Calculated properties

At the GGA-PBEsol level, Ag2 Mg1 Si1 Te4 (No. 40) shows an energy relative to the I-4 order of 96.73 meV/atom.

According to GGA-PBE, ordered Ta0.5Nb0.5N (No. 174) (uniaxial strain ε = -4.5% along [0001]) has a density of states within about 0.4 eV of the Fermi level of 0.117 states/eV per atom, an energy relative to the unstrained cell of 46.89 meV/atom and a uniaxial stress, positive in tension of -29.75 GPa.

According to MACE-MPA-0 (machine-learned potential), rock-salt SnSb (uniaxial strain ε = -1% along [001]) (remark: without LO-TO splitting) has a highest zone-center phonon of 76 cm-1.

At the GGA-PBE level, Zr2GeSiO8 (Pmmm) shows a volume of 11.0 Å³/atom.

In the lab, unstrained GaS (P63/mmc) shows a volume of 21.57 Å³/atom (diffraction). According to PBE+D3, beta-GaS (No. 194) (biaxially strained by -1.5% in the (0001) plane) has a volume of 21.7 Å³/atom.

Experimentally, unstrained CuSe (P63/mmc) has a density of 5.99 g/cm³ (298 K). Experimentally, unstrained CuSe (covellite type (B18), P63/mmc) has a = 3.94, c = 17.25 Å. According to GGA-PBE, klockmannite CuSe (biaxially strained by -1.5% in the (0001) plane) has a lattice constant a of 3.972 Å, a lattice constant c of 17.67 Å, a density of 5.884 g/cm³, a mean distance to the nearest neighbour of 2.364 Å, a shortest distance from Se to its first shell of neighbours of 2.293 Å and a longest distance from Se to its first shell of neighbours of 2.495 Å.

At the rev-vdW-DF2 level, N1 Sb1 Si1 Sn1 (No. 156) (at 2 gigapascals) shows a lattice constant a of 3.716 Å, a lattice constant c of 7.894 Å, a density of 4.969 g/cm³, a mean distance to the nearest neighbour of 2.104 Å, a shortest distance from Sn to its first shell of neighbours of 2.364 Å and a longest distance from Sn to its first shell of neighbours of 2.364 Å.

At the PW91 level, Cr1 N3 Sr3 (No. 176) shows a density of states within about 0.4 eV of the Fermi level of 0.275 states/eV per atom.

According to GGA-PBEsol, Au1 Pd1 Sn8 (No. 21) (biaxially strained by +1.6% in the (010) plane) has a longest distance from Sn to its first shell of neighbours of 3.051 Å and a strain normal to the (010) plane of -1.463 %.

At the GGA-PBEsol level, ordered Na0.5Li0.5S (No. 156) (biaxially strained by +1.5% in the (0001) plane) (remark: doubtful: the differences between the cells may be largely numerical noise or rounding) shows a hole mass (harmonic mean over directions) of 1.337 m_e.

According to MEAM (force field), Al1 N1 (biaxially strained by -2.4% in the (0001) plane) has a lowest optical phonon at the zone centre (negative if imaginary) of 161.4 cm⁻¹.

According to PBE+U, Ba1 Ho1 Mn2 O6 (No. 65) has a volume of 11.9 Å³/atom.

According to GGA-PBE, Li2 Mg1 O6 Si2 (No. 148) (at 6 gigapascals) has a hole mass (harmonic mean over directions) of 2.268 m_e.

According to GGA-PBE, Mo1 Ru3 (No. 44) (+1.5% axial strain along [001] at fixed cross-section) has a density of states within about 0.2 eV of the Fermi level of 0.866 states/eV per atom and a mean Fermi velocity of 4.854 10⁵ m/s.

At the GGA-PBEsol level, CaCu5-type YCu5 (P6/mmm) (-1.5% biaxial strain in the (0001) plane, other dimensions held) shows an energy relative to the unstrained cell of 6.167 meV/atom and a mean in-plane stress, positive in tension of -4.436 GPa.

At the GGA-PBE level, Cs1 I6 Pt1 Rb1 (No. 216) shows a shear modulus (Hill average) of 4.52 GPa, a Young's modulus (Hill average) of 11.56 GPa, an elastic constant C11 of 13.06 GPa, an elastic constant C12 of 6.53 GPa and an elastic constant C44 of 5.62 GPa.

According to r²SCAN, Cl2 Li5 P1 S4 (No. 38) (biaxially strained by +1% in the (001) plane) has an energy relative to the unstrained cell of 0.653 meV/atom and a mean in-plane stress, positive in tension of 0.695 GPa.

According to LAK, cubic perovskite KNbO3 (biaxially strained by +1.5% in the (001) plane) has an energy relative to the unstrained cell of 7.224 meV/atom and a mean in-plane stress, positive in tension of 6.176 GPa.

According to GGA-PBEsol, O8 Ti2 W1 Zr1 (No. 47) (remark: doubtful) has a density of states within about 0.4 eV of the Fermi level of 0.451 states/eV per atom.

At the GGA-PBE level, Cu5 Mg2 (No. 139) (biaxially strained by -1.5% in the (001) plane) shows a strain normal to the (001) plane of 2.227 %.

At the HSE06@PBE level, B3 Ba3 Cd1 F3 Mg2 O9 (No. 146) shows a calculated band gap of 5.17 eV.

At the LDA level, C1 Ge2 Pb1 (No. 156) (at 4 gigapascals) shows a volume of 17.8 Å³/atom.

According to LDA, As1 B4 N3 (No. 156) has a formation energy of -0.64 eV/atom.

According to PBE+U, Ag2FeSiO4 (Pc) has a largest spin moment on one atom of 3.720 μB.